formula	space group	method	modulus of rigidity (G) [GPa]	E-modulus [GPa]	lab value
Bi4Pb7Se13	#12	r2SCAN+rVV10	21	55	-
alpha-Np	-	r2SCAN meta-GGA	108	265	shear modulus 82.8 GPa (polycrystal, 298 K, ultrasonic pulse overlap), Young's modulus 200 GPa (polycrystal, 298 K, From ultrasonic longitudinal and shear speeds)
Ni5Mn	#65	r2SCAN meta-GGA	100	256	-
InSbSe	P-3m1	r2SCAN+rVV10	15	37	-
ReV3	#225	r2SCAN meta-GGA	60	165	-
MgCd4TeS4	I-4	r2SCAN+rVV10	16	45	-
HgCuS2	#122	r2SCAN meta-GGA	17	48	-
Cu2Sr4O7	#65	r2SCAN+U	32	82	-
BeZn4S5	#119	r2SCAN+rVV10	40	103	-
BaCu2GeS4	P3121	r2SCAN meta-GGA	34	86	-
AlAu3Cu4	#71	r2SCAN meta-GGA	44	120	-
Li2KAs	#59	r2SCAN+rVV10	15	37	-
Ti3SnN	Pm-3m	r2SCAN meta-GGA	75	193	-
Sn2Cu2La3	#71	r2SCAN+rVV10	26	69	-
Mn3Fe	Immm	r2SCAN meta-GGA	77	179	-
BeHg2Te3	#9	r2SCAN meta-GGA	20	53	-
PdTl2Se2	#55	r2SCAN meta-GGA	9	26	-
Ga2MgS4	#164	r2SCAN+rVV10	25	63	-
Fe4O5	Cmcm	r2SCAN+U	65	176	-
Sn4TlS8	#12	r2SCAN+rVV10	13	34	-
CoPrGe3	#107	r2SCAN meta-GGA	58	146	-
ordered In0.125Al0.875As	#216	r2SCAN meta-GGA	42	106	-
GeSi2S6	#15	r2SCAN+rVV10	22	53	-
Al4Fe5	#139	r2SCAN meta-GGA	61	159	-
La2Ge2Se	#166	r2SCAN+D4	27	71	-
Ag3TeSe4	Cmmm	r2SCAN+rVV10	22	60	-
RuSc3Si3	#12	r2SCAN meta-GGA	78	193	-
RbSbTeO6	#149	r2SCAN meta-GGA	28	72	-
Ni2Y5Sb	#140	r2SCAN meta-GGA	25	66	-
CoTi5Sb2	#140	r2SCAN meta-GGA	57	148	-
beta-CrAsO4	-	r2SCAN+U	67	166	-
AgZn2InTe4	I-42m	r2SCAN+rVV10	18	49	-